DFT results

crystal; space group; system; functional; volume [Å³ per atom]; lab value
tetragonal SrZrO3; I4/mcm; -; vdW-DF; 15; SrZrO3 (Pnma): volume 13.79 Å³/atom (diffraction)
HfSi5N8; I-4; -; GFN1-xTB (tight binding); 11; -
SiGe3C4; P-43m; -; PBEsol; 11; -
Zn5Se2Te3; R3m; -; Stillinger-Weber (force field); 26; -
mercury sulfide; P6_3mc; at 12 GPa; PET-OMat-S (machine-learned potential); 23; HgS (F-43m) at ambient pressure: volume 25.05 Å³/atom (diffraction)
zinc-blende indium phosphide; F-43m; uniaxial strain ∥ [111]: -1%; Vashishta (force field); 25; unstrained InP (F-43m): volume 25.41 Å³/atom (diffraction)
Zn2Bi; P6_3/mmc; -; PBE; 22; -
matlockite (PbFCl); P4/nmm; -; r2SCAN; 20; volume 20.40 Å³/atom (diffraction)
Nb3RuCN2; I4mm; -; SevenNet-0 (machine-learned potential); 12; -
CsRbCl2; P4/mmm; -; SevenNet-l3i5+D3(BJ) (machine-learned potential); 33; -
nevskite (bismuth monoselenide); P-3m1; -; PBE+D3(BJ); 29; BiSe (Fm-3m): volume 26.87 Å³/atom (diffraction)
BaZrIr6Si4; P6/mmm; -; MACE-MPA-0 (machine-learned potential); 17; -